DFT results

HSE06 run on Pb2CaBiBr2Cl (#123) finished: calculated VBM–CBM gap = 0.00 eV
r2SCAN-L run on NbZr4Zn3 (P4/mmm) finished: calculated VBM–CBM gap = 0.00 eV
HSE06 run on TiCoNiGa (#119), under 4 GPa pressure finished: calculated VBM–CBM gap = 0.00 eV
HSEsol run on NiRu2 (P-3m1) finished: calculated VBM–CBM gap = 0.00 eV
r2SCANh run on LuAuSSe (#166), in the unit cell of LuAgSSe finished: calculated VBM–CBM gap = 1.67 eV
HSE06 run on B6N5P (#25) finished: calculated VBM–CBM gap = 1.34 eV
r2SCAN+D3(BJ) run on Hf2PdSi2 (#71), under 4.5 GPa pressure finished: calculated VBM–CBM gap = 0.00 eV
r2SCAN+D3(BJ) run on delafossite AgAlO2 (#166) finished: calculated VBM–CBM gap = 1.87 eV [lab value: optical gap = 3.6 eV (powder, diffuse reflectance)]
r2SCAN run on CaBiS3 (#12) finished: calculated VBM–CBM gap = 1.90 eV
HSE12s run on MoRu3Al2 (#123) finished: calculated VBM–CBM gap = 0.00 eV
r2SCAN+D3(BJ) run on Mg2HgZnTeSe3 (#25) finished: calculated VBM–CBM gap = 1.33 eV
HSE06 run on In2Al5As4P3 (#160), +1% biaxial strain parallel to (0001), zero out-of-plane strain finished: calculated VBM–CBM gap = 1.68 eV
HSE06 run on Sr2Sn (#225) finished: calculated VBM–CBM gap = 0.92 eV
r2SCAN+D3(BJ)-ATM run on Hg5SeTe4 (#160) finished: calculated VBM–CBM gap = 0.00 eV
LDA run on Co2RuSi2 (#139) finished: calculated VBM–CBM gap = 0.00 eV
r2SCAN run on ZrMoRu (#107) finished: calculated VBM–CBM gap = 0.00 eV